Benchmark for calcite-type ScBO3 (R-3c)

### Thermal expansion at 300 K
| source | value | notes |
|---|---|---|
| fully quasi-harmonic phonons in HSE06 (with r2SCAN's k-mesh correction) | 5.2 10⁻⁶/K | calculated |
| PET-OMAD-S (machine-learned potential) | 5.963 10⁻⁶/K | calculated |
| first-order quasi-harmonic phonons in HSE06 (with r2SCAN's k-mesh correction) | 5.1 10⁻⁶/K | calculated |
| r2SCAN | 5.1 10⁻⁶/K | calculated |
| r2SCAN, quasi-harmonic to first order | 5 10⁻⁶/K | calculated |
| PBEsol | 4.686 10⁻⁶/K | calculated |
| PBEsol, fully quasi-harmonic | 5.3 10⁻⁶/K | calculated |
| PBEsol, quasi-harmonic to first order | 5.1 10⁻⁶/K | calculated |
| lab | 1.24 10⁻⁶/K | calcite type, in the basal plane, 298 K |
| lab | 9.72 10⁻⁶/K | calcite type, along c, 298 K |

### Lattice thermal conductivity at 300 K
| source | value | notes |
|---|---|---|
| PET-MAD-S 1.6 (machine-learned potential) | 15.97 W/(m K) | calculated |
| r2SCAN | 18 W/(m K) | calculated |
| Boltzmann equation in r2SCAN | 17.94 W/(m K) | calculated |
| Boltzmann equation in the hybrid HSE06, by the Boltzmann equation in HSE06 | 18.42 W/(m K) | calculated |
| Boltzmann equation in PET-MAD, on a structure that the potential relaxed and DFT didn't, by the Boltzmann equation in a learned potential | 16.36 W/(m K) | calculated |
| Boltzmann equation in the hybrid HSE06 | 18.45 W/(m K) | calculated |
| PBEsol | 15.15 W/(m K) | calculated |
| Slack's formula on r2SCAN's elastic constants | 15 W/(m K) | calculated |
| lab | 23 W/(m K) | thermal conductivity, along c, 300 K, absolute steady-state longitudinal heat flow |

### Lattice constant a
| source | value | notes |
|---|---|---|
| r2SCAN | 4.763 Å | calculated |
| PBEsol | 4.765 Å | calculated |
| PBE | 4.793 Å | calculated |
| lab | 4.759 Å | calcite type |